Simulation summary

Al3NP2 (Imm2); PET-MAD-S 1.6 (machine-learned potential); bulk modulus 110 GPa
B2 RuZr, (001) biaxial strain, ε = +1.5%; DFT-r2SCAN (remark: without LO-TO splitting); top optical phonon 179 cm⁻¹
magnesium silicide (Fm-3m); PBEsol on HSE06 bands with spin–orbit coupling (remark: doubtful); hole mobility at 300 K (mean over directions) 156.4 cm²/(V s) [observed: hole mobility = 65 cm²/(V s) (300 K, Hall mobility)]
wurtzite AlN (P63mc); DFT-PBEsol; volume 10.5 Å³ per atom [observed: volume = 10.43 Å³/atom (diffraction)]
HfN4TaZr2 (P-6m2); MACE-MPA-0 (machine-learned potential); energy of formation -1.58 eV per atom
HfTiC2 (P4/mmm); DFT-r2SCAN (remark: without LO-TO splitting); top optical phonon 651 cm⁻¹
Ag2AlTi (P4mm); WC; energy of formation -0.17 eV per atom
HfN3NbTi (I4mm); DFT-PBEsol; volume 10.5 Å³ per atom
cubic potassium bismuthide; DFT (LDA) (remark: doubtful); hole mass (harmonic mean over directions) 0.222 m_e
B3InP4 (I-42m); HSE06@PBE; calculated smallest direct gap 1.274 eV
Ag2SnY (Fm-3m); DFT (LDA) (remark: without LO-TO splitting); top optical phonon 161 cm⁻¹
c-boron arsenide, (111) biaxial strain, ε = +2.4%; DFT-HSE06; calculated band gap 1.78 eV [observed: unstrained BAs (cubic, F-43m): band gap = 1.81 eV]
aurous sulfide (Pn-3m); DFT-PBEsol; calculated smallest direct gap 1.953 eV
LaAl6 (Pm-3m); DFT-PBEsol; calculated band gap 0.00 eV
scheelite-type strontium molybdate; GW (G0W0 from PBE); calculated band gap 5.88 eV
zinc-blende cadmium selenide (F-43m), P = 3 GPa; GW (G0W0 from PBE); calculated band gap 1.41 eV [observed: CdSe (sphalerite, F-43m) at ambient pressure: band gap = 1.7 eV (300 K, direct)]
lanthanum scandate (P-6m2), at the lattice parameters of LaLuO3; DFT-PBEsol; mean distance to the nearest neighbour 2.268 Å; mean distance from the Sc site to its 6 nearest neighbours 2.224 Å
cubic boron nitride, (001) biaxial strain, ε = -1%; DFT-PBEsol; mean electron mass 0.38 electron masses
AlLi2Rh (F-43m), at the lattice parameters of Li2AgAl; DFT-PBEsol; mean distance to the nearest neighbour 2.696 Å; mean distance from the Rh site to its 8 nearest neighbours 2.696 Å
AgCu3I4 (P-43m); DFT-PBEsol; density 5.989 g/cm³; mean distance to the nearest neighbour 2.609 Å; lattice constant a 6.069 Å; mean distance from Cu to its 4 nearest neighbours 2.588 Å; mean distance from Ag to its 4 nearest neighbours 2.756 Å
MoNi (Pm-3m); DFT-PBE; volume 13.4 Å³ per atom
InN4ScY2 (R-3m); DFT-PBEsol; mean electron mass 0.39 electron masses
B2 ruthenium monosilicide; DFT-PBE (remark: doubtful); density of states within about 0.2 eV of the Fermi level 0.116 states/eV per atom
half-Heusler AuBiCa; DFT-PBEsol (remark: without LO-TO splitting); top optical phonon 178 cm⁻¹